## Ti4Lu2Ba6O17 in P63/mmc, No. 194
r²SCAN+U results
net moment: 0.0 μB/atom

## AlCoSi6 (02-21) surface in R-3, No. 148, spin-unpolarized
DFT-r2SCAN results
work function: 4.4 eV

## AlSr2 in C2/m, No. 12
DFT-r2SCAN results
volume: 42 Å³/atom

## ZnCuSc2 in Fm-3m, No. 225
r²SCAN+rVV10 results
volume: 18 Å³/atom

## Ti4Fe3CaO12 in R3, No. 146
r²SCAN+U results
shear modulus: 106 GPa
Young's modulus: 272 GPa

## Ta2O3Br3 in Amm2, No. 38, gap: G0W0, wavelength: 421, thickness: 500
r²SCAN with independent particles and G0W0's gap, at long wavelengths results
long-wave refractive index by independent particles: 1.88
long-wave birefringence by independent particles: 0.145

## Hg2KF5 in P21/c, No. 14, element: F
r²SCAN, harmonic results
root-mean-square displacement of F along one axis at 298 K by r2SCAN: 0.134 Å

## Na4Bi2O in P2/m
vdW-DF3-opt2 results
calculated band gap: 0.0 eV

## AlSb (aluminum antimonide)
DD-r²SCANH with spin-orbit coupling results
excess of the least direct gap over the band gap by DD-r2SCANH: 0.65 eV

## V3PN in Cmcm
DFT-PBEsol results
energy of formation: -1.1 eV/atom

## VO2F (vanadium dioxyfluoride) in Cc, No. 9
DFT-r2SCAN results
shear modulus: 42 GPa
Young's modulus: 88 GPa

## ScRh3B in Pm-3m
DFT-r2SCAN results
bulk modulus: 214 GPa

## IrRhO4 (130) surface in Cmmm, No. 65
DFT-r2SCAN results
surface energy: 1.9 J/m2

## MoMgF6 in R-3, No. 148
r²SCAN+U+rVV10 results
bulk modulus: 31 GPa

## Li2Ti3Pt2AuAl3 in Imm2
B3LYP results
static permittivity: 28

## B-gadolinium oxide
DFT-HSE06 results
calculated band gap: 5.3 eV
experimental value: optical gap = 5.1 eV (roughly, at an unstated temperature, by electron energy-loss spectroscopy, on a thinned polycrystal)